| compound | space group | case | method | remark | CBM depth below vacuum [eV] | measured |
|---|---|---|---|---|---|---|
| BaNaP | P-62m | (10-10) facet, 6.8 Å slab | PBEsol | - | 2.09 | - |
| wurtzite gallium antimonide | - | (10-10) facet, 11.2 Å slab | LDA | - | 4.24 | GaSb (zincblende, F-43m): electron affinity 4.03 eV (298 K) |
| Pb2SSe | P4/mmm | (110) surface, 9.0 Å film | HSEsol | - | 3.63 | - |
| LiRbS | P4/nmm | (100) facet, 6.5 Å slab | PBE | - | 1.50 | - |
| vacancy-ordered double perovskite cesium tin(IV) iodide | - | (111) facet, 7.0 Å slab | PBE | - | 5.07 | - |
| 2H-tungsten ditelluride | P6₃/mmc | atomically thin sheet, 4L | HSE06@PBE | - | 3.46 | - |
| ZnSiAsSb | R3m | (11-20) facet, 4.1 Å slab | PBEsol | - | 4.32 | - |
| In3GaAlP5 | Imm2 | (010) surface, 6.0 Å film | rev-vdW-DF2 | - | 5.10 | - |
| titanium dioxide | Pnma | (010) facet, 5.7 Å slab | PBEsol | - | 4.50 | TiO2 (phase not stated): electron affinity 4 eV |
| CsKSe | F-43m | (110) surface, 8.5 Å film | AM05 | - | 1.59 | - |
| ordered Ga₀.₅Al₀.₅P | P3m1 | (11-20) facet, 7.6 Å slab | SCAN | - | 3.86 | - |
| tin | P6₃/mmc | (0001) facet, hydrogen-terminated film, 15.1 Å thick | r2SCAN | - | 4.42 | - |
| BiSbS₂I₂ | Pmn2₁ | atomically thin sheet, number of layers: 1 | PBE+D3 | - | 4.11 | - |
| As2Se3 | P21/c | sheet, 2 layers | HSE06@PBE | - | 3.73 | - |
| Al3P2As | Imm2 | (010) surface, 11.8 Å film | HSE06@PBE | - | 4.16 | - |
| ordered Ga₀.₈Al₀.₂P | Imm2 | (100) facet, 7.8 Å slab | PBE+D3 | - | 4.11 | - |
| Si₂CN₄ | Aea2 | (100) facet, 5.5 Å slab | PBE+D3 | - | 3.01 | - |
| α-quartz silica | - | (0001) facet, 12.7 Å slab | RPBE+D3 | - | 4.26 | SiO2 (phase not stated): electron affinity 0.9 eV |
| AuRbS | Cmcm | (100) facet, 16.5 Å slab | PW91 | - | 2.33 | - |
| CuInSe2 | Pmn21 | (100) surface, 4.1 Å film | HSE06 | - | 4.24 | CuInSe2 (I-42d): electron affinity 4.58 eV |
| WSSe | Cm | atomically thin sheet, 2L | LDA | doubtful | 3.97 | - |
| Ga₂InP₃ | Imm2 | (010) facet, 5.9 Å slab | HSE06@PBE | - | 4.95 | - |
| SnS2 | Fd-3m | (001) surface, 5.2 Å film | r2SCAN | - | 4.54 | SnS2 (2H polytype, hexagonal layered, P-3m1): electron affinity 4.16 eV (single crystal, (001) face, 300 K, IPES and XPS secondary electron cut-off) |
| AlBNP | P3m1 | (11-20) facet, 9.5 Å slab | PBE | - | 3.43 | - |
| ordered Ga₀.₅Al₀.₅As₀.₅Sb₀.₅ | P3m1 | (11-20) facet, 4.2 Å slab | LDA | - | 4.06 | - |
| HfSSe | P3m1 | sheet, 2 layers | PBE0@PBE | - | 4.38 | - |
| BiSbSeTe₂ | - | atomically thin sheet | HSE06 | doubtful | 4.52 | - |
| Bi₃SbS₂TeSe₃ | Cm | atomically thin sheet, number of layers: 1 | r2SCAN+D3(BJ) | doubtful | 5.05 | - |
| ordered SnS₀.₅Se₁.₅ | Pm | atomically thin sheet, 2L | PBE+D3(BJ) | doubtful | 5.39 | - |
| magnesium silicon nitride | R3m | (11-20) facet, 7.7 Å slab | HSE06@PBE | - | 2.97 | - |
| Ga₆Te₅Se | - | atomically thin sheet | PBE | doubtful | 3.80 | - |
| GaAlNP | R3m | (11-20) surface, 8.6 Å film | r2SCAN | - | 4.37 | - |